First-principles data

| Formula | Symmetry | System | Theory | Mean atomic volume [Å³/atom] | measured |
|---|---|---|---|---|---|
| ordered HgS<sub>0.25</sub>Se<sub>0.75</sub> | P3m1, no. 156 | - | Stillinger-Weber (force field) | 27.3 | - |
| ZrSSe | P3m1, no. 156 | uniaxial [11-20] strain of +1.2% | optB88-vdW | 24.4 | - |
| TaMoC<sub>2</sub> | R-3m, no. 166 | - | RPBE | 11.0 | - |
| Sc<sub>2</sub>PBr | P4/mmm, no. 123 | at 12 gigapascals | rSCAN | 16.7 | - |
| CdV<sub>2</sub>O<sub>6</sub> (cadmium metavanadate) | Fm-3m, no. 225 | at 20 gigapascals | PBE | 10.7 | CdV2O6 (C2/m) at ambient pressure: volume = 12.01 Å³/atom (diffraction) |
| ordered Ga<sub>0.5</sub>Al<sub>0.5</sub>P | P-4m2, no. 115 | under biaxial strain of +1.5% in the (001) plane | PBE | 21.2 | - |
| MgTe (magnesium telluride) | P6<sub>4</sub>22, no. 181 | - | PBEsol | 29.4 | MgTe (P63mc): volume = 33.00 Å³/atom (diffraction) |
| Se | C2/m | at 1 GPa | r2SCAN | 22.5 | Se (P21/c) at ambient pressure: volume = 29.81 Å³/atom (299 K, diffraction) |